NaTiSi2O6 (P-1): calculated and measured properties

Volume. Calculations give 11.04 Å³/atom with r²SCAN+U. Measurements give 10.89 Å³/atom (140 K, diffraction).